We ran GFN1-xTB (tight binding) on hexagonal-diamond Ge (+1.6% biaxial strain in the (0001) plane) and found that its energy relative to the unstrained cell is 5.343 meV/atom and its mean in-plane stress, positive in tension is 2.156 GPa. When Sn2Co2Sr (I4/mmm) is calculated with DFT-PBEsol, the formation energy is -0.2 eV per atom. We ran DFT (r2SCAN) on IrLa6O12 (R-3) (+2.4% uniaxial strain along [0001], other dimensions held) and found that its magnetic moment is 0.2 μB per atom. When NaSrLaBr6 (P3) is calculated with DFT (r2SCAN), the lowest optical phonon at the zone centre (negative if imaginary) is 52.82 cm⁻¹, the mean electronic relative permittivity is 3.692, the long-wavelength refractive index (mean over directions) is 1.921 and the birefringence (extraordinary less ordinary index) is 0.043. We ran N12 on In3Pd2 (P-3m1) and found that its volume is 20 Å³ per atom. We ran MACE-MPA-0 (machine-learned potential) on NiCoZr2 (P21/m) (-1% biaxial strain in the (001) plane) and found that its volume is 17 Å³ per atom. We ran rVV10 on Mg2SnSiP4 (I-4) (remark: without LO-TO splitting) and found that its highest zone-center phonon is 437 cm⁻¹. We ran rev-vdW-DF2 on BSe (P-3m1) and found that its lowest optical phonon at the zone centre (negative if imaginary) is 125.8 cm⁻¹, its mean lattice thermal conductivity at 300 K is 68.31 W/(m K), its lattice thermal conductivity across the c axis at 300 K is 101.2 W/(m K) and its mean lattice thermal conductivity at 300 K with a single isotope of each element is 133.7 W/(m K). When N2 (Pa-3) is measured, the optical gap is 8.5 eV (film, 6 K, VUV absorption). When N (C2/c) (at 8 GPa) is calculated with rVV10, the calculated smallest direct gap is 6.419 eV. We ran optPBE-vdW on Pt4S2SeOTe4 (Cm) and found that its formation energy is -0.3 eV per atom. We ran DFT-PBEsol on Sn2ZnCdAs4 (I-4) (remark: without LO-TO splitting) and found that its highest zone-center phonon is 228 cm⁻¹. When InAg2 (Cmcm) (+1.5% biaxial strain in the (001) plane, other dimensions held) is calculated with DFT-PBEsol (remark: doubtful: the k-mesh, or the interpolation on it, may be too coarse; without LO-TO splitting), the highest zone-center phonon is 158 cm⁻¹. When Pd5CdAs (P4/mmm) is calculated with DFT (r2SCAN), the density of states within about 0.2 eV of the Fermi level is 0.317 states/eV per atom. When dhcp Pd (P63/mmc) (-0.8% uniaxial strain along [11-20]) is calculated with rMS-RPBEl, the density of states within about 0.2 eV of the Fermi level is 2.050 states/eV per atom, the mean Fermi velocity is 2.516 10⁵ m/s, the energy relative to the unstrained cell is 0.324 meV/atom and the uniaxial stress, positive in tension is -1.070 GPa. We ran vdW-DF-cx on CuLa2 (I4/mcm) (remark: doubtful: it relaxed to a cell whose proportions differ from the given one's by over 8%) and found that its density of states within about 0.2 eV of the Fermi level is 1.226 states/eV per atom. In the lab, MoO3 (orthorhombic layered, Pnma) shows a band gap of 3.0 eV. When MoO3 (Cc) is calculated with DFT (r2SCAN), the calculated band gap is 2.6 eV.